Simulation summary

Q: What does DFT-PBEsol give for orthorhombic KBiTi2O6 (potassium bismuth titanium oxide) (space group Pmm2)?
A: The formation energy per atom is -2.56 eV atom⁻¹.

Task: estimate the PET-OMAD-S (machine-learned potential) result for hexagonal TaTe2 (tantalum ditelluride) (space group P63/mmc) (remark: doubtful: it includes the strain energy of another functional's geometry).
Answer: formation energy per atom -0.35 eV atom⁻¹

Q: What does PET-OMAD-S (machine-learned potential) give for tetragonal ordered In0.8Al0.2P0.2As0.8 (space group I4mm)?
A: The lowest zone-center optical phonon frequency (negative if imaginary) is 15.54 cm^-1.

Task: estimate the DFT-r2SCAN result for monoclinic ScAlO3 (scandium aluminate) (space group Cm) (-2.4% uniaxial strain along [100], other dimensions held).
Answer: ⟨d_NN⟩ 1.879 Å, min. Al–1NN distance 1.777 Å and largest Al–ligand distance in the first coordination shell 2.021 Å

Task: estimate the SevenNet-0 (machine-learned potential) result for Ba2HfPbO6 (space group P4/mmm).
Answer: modulus of rigidity (Hill average) 73.54 GPa, Hill-averaged Young's modulus 183.6 GPa, second-order elastic constant C11 219.1 GPa, second-order elastic constant C12 84.21 GPa, second-order elastic constant C13 63.15 GPa and second-order elastic constant C33 236.6 GPa

Q: What does DFT-PBEsol give for monoclinic HfGeSiO6 (space group P2)?
A: The density is 3.844 g/cm3, the ⟨d_NN⟩ is 1.695 Å, the unit-cell edge length a is 5.327 Å, the cell length b is 6.098 Å, the unit cell dimension c is 5.616 Å and the cell angle beta (conventional cell) is 117.3 °.

Task: estimate the DFT-PBE result for orthorhombic PbHfO3 (lead hafnate) (space group Amm2).
Answer: volume per atom 14.6 Å³ per atom
Experimentally, PbHfO3 (Pbam) has a volume of 14.12 Å³/atom (diffraction).

Q: What does r²SCAN+rVV10 give for tetragonal ordered MgS0.5Se0.5 (space group P-4m2) (+2% biaxial strain in the (001) plane, other dimensions held)?
A: The strain energy per atom is 6.993 meV/atom and the average in-plane stress (tensile positive) is 2.244 GPa.